First-principles data

## AlHgPSe (R3m)
LAK results
remark: doubtful: it includes the strain energy of another functional's geometry
E_f: -0.36 eV per atom

## Al3InB2P6 (P3m1)
r2SCAN+D4 results
E_f: -0.29 eV per atom

## InAg3Zr4 (P4/mmm)
optB88-vdW results
E_f: -0.12 eV per atom

## Ag2SiS3 (C2/c)
HSE06 results
E_f: -0.39 eV per atom

## SiS2 (Fdd2)
LDA results
remark: doubtful: it includes the strain energy of another functional's geometry
E_f: -0.72 eV per atom
experimental value: SiS2 (Ibam): formation enthalpy -250.6 kJ/mol (298 K)

## WRu2Ni (P4/mmm)
RPA@r2SCAN results
E_f: 0.00 eV per atom

## AuCu4Lu (F-43m)
HSE06 results
E_f: -0.34 eV per atom

## Y2SnC (R-3m)
rMS-RPBEl results
remark: doubtful: it includes the strain energy of another functional's geometry
E_f: -0.63 eV per atom

## In4TlI4Br (Immm)
PET-MAD-S 1.6 (machine-learned potential) results
E_f: -0.71 eV per atom

## LaCaCu2Ga2 (P-3m1)
optB88-vdW results
E_f: -0.44 eV per atom

## CdMg2I6 (C2/m)
vdW-DF3-opt1 results
remark: doubtful: it includes the strain energy of another functional's geometry
E_f: -1.23 eV per atom

## K2TeCl4 (I4/mmm)
LAK results
E_f: -1.58 eV per atom

## HfGa2Al (I4/mmm)
PBEsol results
E_f: -0.40 eV per atom

## Zn3AgRh2 (Cmmm)
optB86b-vdW results
E_f: -0.32 eV per atom

## SnAgHf (P6_3mc)
WC results
remark: doubtful: it includes the strain energy of another functional's geometry
E_f: -0.22 eV per atom

## CdMg2O3 (P4_2/mmc)
LAK results
remark: doubtful: it includes the strain energy of another functional's geometry
E_f: -2.27 eV per atom

## Sc3Ge (Pm-3m)
r2SCAN results
E_f: -0.41 eV per atom

## Ag2PtCo3Sc2 (Fmmm)
r2SCAN results
E_f: -0.18 eV per atom

## HfZr2TiN4 (P-6m2)
HSE06 results
E_f: -1.73 eV per atom

## LaCuSn (F-43m)
r2SCAN results
E_f: -0.67 eV per atom

## CsK3Au2Sb2 (Pm)
MACE-MPA-0 (machine-learned potential) results
E_f: -0.51 eV per atom

## Pb4Se2TeS (Cm)
LDA results
E_f: -0.49 eV per atom

## TlPbGaH6 (P3m1)
MS2 results
E_f: 0.32 eV per atom

## Mg4Co2Fe (I4/mmm)
r2SCAN results
remark: doubtful: it relaxed to a cell whose proportions differ from the given one's by over 8%
E_f: 0.33 eV per atom

## ZnTe (I4/m)
r2SCAN+D3(BJ)-ATM results
remark: doubtful: it includes the strain energy of another functional's geometry
E_f: -0.38 eV per atom
experimental value: ZnTe (F-43m): formation enthalpy -119 kJ/mol (at 298 K)

## Pd5ScP (P4/mmm)
PBEsol results
E_f: -0.82 eV per atom

## CsIBr2 (P6_3/mmc)
rev-vdW-DF2 results
E_f: -1.19 eV per atom

## Zr6Si2Al (P-62m)
HSE06 results
remark: doubtful: it includes the strain energy of another functional's geometry
E_f: -0.61 eV per atom

## SrBa4O5 (I4/m)
LDA results
remark: doubtful: it includes the strain energy of another functional's geometry
E_f: -2.92 eV per atom

## AgKF2 (P6_3/mmc)
HSE06 results
E_f: -1.92 eV per atom

## Cs2TeO4 (I4/mmm)
mBEEF results
E_f: -1.51 eV per atom

## Sr4K (R-3m)
r2SCAN results
E_f: 0.09 eV per atom